Simulation summary

- lanthanum magnesium nickel germanide LaMgNi2Ge2 [P-3m1, no. 164], (0001)-oriented surface, NSP calculation: r2SCAN surface energy 1.44 J m⁻²
- Ba-Ni-Rh compound Ba2Ni2Rh [R-3m, no. 166], (0001)-oriented surface, NSP calculation: r2SCAN surface energy 0.27 J m⁻²
- N2SeS2O2 [C2/c, no. 15]: HSE06 computed band gap 2.32 eV
- orthorhombic TbMnO3: r2SCAN bulk modulus B0 174 GPa [observed: bulk modulus 188 GPa (orthorhombic, 298 K, Birch-Murnaghan fit, K0' free, high-pressure synchrotron XRD)]
- Ni-Ir compound Ni5Ir4 [I4/mmm, no. 139]: r2SCAN bulk modulus B0 275 GPa
- Cu-Au-Al compound Cu4Au3Al [Immm, no. 71], (001)-oriented surface: r2SCAN surface energy 1.16 J m⁻²
- Be36Ge(CN2)35N2 [I-42m, no. 121]: r2SCAN computed band gap 3.52 eV
- ScGa(BO3)2 [R-3, no. 148], neutral O monovacancy, O-rich: r2SCAN ΔEf 6.45 eV
- Cu2ZnGeTe2S2 (100) [C2, no. 5]: r2SCAN+rVV10 surface energy 0.52 J m⁻²
- sodium cadmium vanadium oxide NaCdVO4 [Cmcm, no. 63]: r2SCAN volume per atom 13.4 A^3/atom [observed: volume 13.19 Å³/atom (diffraction)]
- zirconium indium sulfide Zr3InS [Cmcm, no. 63], (130)-oriented surface: the study of adsorption in HSE06+D4 (starting from r2SCAN's structures) HSE06-D4 Ead of H -1.24 eV
- ReTe2Cl4 [I-4, no. 82]: r2SCAN+rVV10 volume per atom 28.4 A^3/atom
- LuP3O9 [Cc, no. 9]: r2SCAN formation energy -2.70 eV per atom
- dysprosium silver silicide DyAgSi [P-62m, no. 189]: r2SCAN elongation of the equilibrium crystal habit 1, flatness of the equilibrium crystal shape 1.037, ⟨γ⟩_Wulff 1.37 J m⁻², formation energy of a 5 nm nanoparticle -0.435 eV per atom, sphericity Ψ of the equilibrium particle shape 0.95
- NaTaN2 [I-42d]: r2SCAN, harmonic min ω_opt(Γ) (r2SCAN, < 0 if imaginary) 135 cm^-1, highest zone-centre mode frequency from r²SCAN, neglecting LO–TO splitting 984 cm^-1, minimum r2SCAN phonon frequency at cell-doubling zone-boundary points (negative if imaginary) 49 cm^-1, most negative vibrational frequency with the r2SCAN meta-GGA (0 if all frequencies are real) 0 cm^-1, maximum phonon wavenumber at the r2SCAN level 984 cm^-1, average phonon frequency ⟨ω⟩ calculated with r2SCAN 353 cm^-1
- Na-Tl-Bi compound NaTlBi [C2/m, no. 12]: r2SCAN+rVV10 bulk modulus B0 27 GPa
- D03 Ta3W [Fm-3m], dilute Au solute: r2SCAN ΔH_sol(Au) -0.40 eV, Au solution enthalpy at saturation 0.07 eV, change in crystal volume on incorporating a single gold impurity 0.4 Å3
- Mn-Ni compound MnNi2 [I41/amd, no. 141]: r2SCAN lowest antisite pair formation energy 0.35 eV
- Cd4Se3S [Pmn21]: r2SCAN+rVV10 D_calc 5.42 g/cm³, energy relative to the most stable decomposition products 2 meV per atom, E_coh per atom 2.80 eV per atom
- bismuth indium oxide Bi3InO6 [R-3, no. 148]: r2SCANh computed minimum direct energy gap 3.44 eV, computed band gap with SOC 3.16 eV, D_calc 8.42 g/cm³, energy relative to the most stable decomposition products 66 meV per atom
- magnesium cobalt silicide Mg2Co3Si [P63/mmc, no. 194], (10-10)-oriented surface: r2SCAN E_vac − EF 3.84 eV
- CuPSe [Pnma, no. 62]: r2SCAN+rVV10 bulk modulus B0 81 GPa
- Y3GaO6 [R-3]: r2SCAN+rVV10 volume per atom 13.3 A^3/atom
- La-Co-In compound La6CoIn2 [P-62m, no. 189]: r2SCAN D_calc 6.64 g/cm³, energy relative to the most stable decomposition products 64 meV per atom, E_coh per atom 3.99 eV per atom, DOS at EF 1.10 per eV per atom
- UV2Al20 [Fd-3m]: r2SCAN spin polarization of the current (negative for minority spin) 0.00 %, lowest Drude plasma frequency in any crystal direction 2.12 eV, ħω_p (largest principal component) 2.12 eV, ρ × λ 33.4 10⁻¹⁶ Ω m², ρ × λ (best axis) 33.4 10⁻¹⁶ Ω m², product of bulk resistivity and mean free path along the least favourable axis 33.4 10⁻¹⁶ Ω m²
- ErO(NO3) [Aem2]: r2SCAN+rVV10 D_calc 5.81 g/cm³, energy relative to the most stable decomposition products 15 meV per atom
- Ni17O4(AsO6)2(AsO4)4 [P2/m, no. 10]: r2SCAN+U shear modulus G 79 GPa, modulus of elasticity 203 GPa
- BeCdSi2P4 [I-42m, no. 121]: r2SCAN+rVV10 D_calc 3.36 g/cm³, energy relative to the most stable decomposition products 74 meV per atom, E_coh per atom 3.92 eV per atom
- chalcopyrite AgAlTe2: an optimally tuned hybrid (PBE-based) optimally tuned αSR 34.7 %, position variance ⟨r²⟩ − ⟨r⟩² of the tuning Wannier function 3.10 Å²
- BaNiF6 [R-3m]: r2SCAN D_calc 4.77 g/cm³, energy relative to the most stable decomposition products -177 meV per atom, E_coh per atom 4.24 eV per atom
- ordered Hf0.5Zr1.5C [P-3m1, no. 164], NSP calculation: r2SCAN D_calc 7.67 g/cm³, E_coh per atom 7.14 eV per atom, DOS at EF 0.548 per eV per atom
- bismuth iridium oxide Bi5Ir2O12 [C2/m, no. 12]: r2SCAN+rVV10 magnetic moment 0.00 Bohr magnetons per atom